Calculated properties

compound; space group; case; theory; remark; result; experiment
rhombohedral FeAgC2O6; R-3, No. 148; [0001] axis strained uniaxially by -3%; DFT-PBE; not the ground state; "highest spin moment of any atom 3.801 μB; strain energy 1.595 meV per atom; uniaxial stress σ (positive in tension) -1.516 GPa"; -
TaTiV2O8; Cm; -2% biaxial strain in the (001) plane; r2SCAN+D3(BJ); -; highest spin moment of any atom 1.129 μB; -
monoclinic ordered MnPS1.5Se1.5; Cm, No. 8; (001)-plane biaxial strain: -0.5%; PBE0; -; highest spin moment of any atom 4.440 μB; unstrained MnPS1.5Se1.5 (alloy, layered rhombohedral, MnPSe3 type, R-3): ordered moment 4.37 μB (for Mn, 15 K, neutron magnetic PDF)
spinel ZnCr2S4; Fd-3m; -0.5% uniaxial strain along [001]; DFT (r2SCAN); -; highest spin moment of any atom 2.766 μB; -
CsMn2Ta3O10; P4/mmm; -; DFT (r2SCAN); -; highest spin moment of any atom 4.620 μB; -
monoclinic Cr4Ru2O11; C2/m, No. 12; -; PBE+U; -; highest spin moment of any atom 2.850 μB; -
KNaFeF4; I4mm; at 12 GPa; DFT (r2SCAN); -; highest spin moment of any atom 3.324 μB; -
MnS; Cmc21; -0.75% uniaxial strain along [100]; DFT-PBE; -; "highest spin moment of any atom 4.034 μB; strain energy 0.219 meV per atom; uniaxial stress σ (positive in tension) -0.398 GPa"; unstrained MnS (α, Fm-3m): ordered moment 5 μB (for Mn, low temperature, neutron diffraction)
rhombohedral NiFe3Li4O8; R-3m, No. 166; (0001)-plane biaxial strain: -1.2%; DFT-PBEsol; -; "highest spin moment of any atom 1.122 μB; average in-plane stress (tensile positive) -4.237 GPa"; -
Mn2SnTiO6; R3; -; DFT-PBEsol; -; highest spin moment of any atom 4.903 μB; -
hexagonal Al3IrEu2; P6_3/mmc, No. 194; -; PBE+U; -; highest spin moment of any atom 6.740 μB; -
monoclinic manganese bromide (MnBr2); C2/m, No. 12; (001)-plane biaxial strain: +0.8%; r2SCAN+rVV10; -; "highest spin moment of any atom 4.501 μB; strain energy 0.765 meV per atom; average in-plane stress (tensile positive) 0.569 GPa"; unstrained MnBr2 (CdI2 type, P-3m1): ordered moment 5 μB (for Mn)